Q: What does vdW-DF2 give for argyrodite-type Ag7AsS6?
A: The E_form is -0.14 eV per atom.
Measurements on it find a formation enthalpy of -201.9 kJ/mol (powder, 298 K, EMF with solid electrolyte).

Task: estimate the r²SCANh result for Li2In2SiS6 (space group Cc).
Answer: E_form -1.07 eV per atom

Task: estimate the revPBE result for α-MoSi2 (space group I4/mmm).
Answer: E_form -0.47 eV per atom
As measured, MoSi2 (I4/mmm) has a formation enthalpy of -0.454 eV/atom (298 K, thermochemical tables).

Q: What does PET-OMATPES (a learned potential that was trained on r²SCAN), at its own relaxed structure and not DFT's give for B3 AlSb?
A: The E_form is -0.26 eV per atom.
Measurements on it find a formation enthalpy of -50.2 kJ/mol (cubic, 298 K).

Q: What does BEEF-vdW give for Ca3Cr2Si3O12 (space group Ia-3d)?
A: The E_form is -2.81 eV per atom.
Measurements on it find a formation enthalpy of -6034.6 kJ/mol (uvarovite, 298 K).

Q: What does vdW-DF2 give for cubic ZrO2?
A: The E_form is -3.71 eV per atom.
Experimentally, ZrO2 (baddeleyite, P21/c) has a formation enthalpy of -258.2 kcal/mol.

Q: What does PBEsol give for EuGa2Se4 (space group Fddd)?
A: The E_form is -1.02 eV per atom.

Q: What does BEEF-vdW, with its ensemble's spread give for Heusler Pd2HfGa?
A: The E_form is -0.68 eV per atom.

Task: estimate the r2SCAN result for chalcopyrite CdGeP2.
Answer: E_form -0.17 eV per atom
Experimentally, it has a formation enthalpy of -0.252 eV/atom.

Q: What does HSE06+D3 give for orthorhombic PtSi (space group Pnma)?
A: The E_form is -0.83 eV per atom.
Experimentally, PtSi (Pnma) has a formation enthalpy of -120 kJ/mol, or -0.62 eV/atom (298.15 K).

Task: estimate the PBEsol result for BaTm2ZnO5 (space group Pnma).
Answer: E_form -3.03 eV per atom

Task: estimate the B3LYP result for Mo5Ge3 (space group P63/mcm).
Answer: E_form 0.14 eV per atom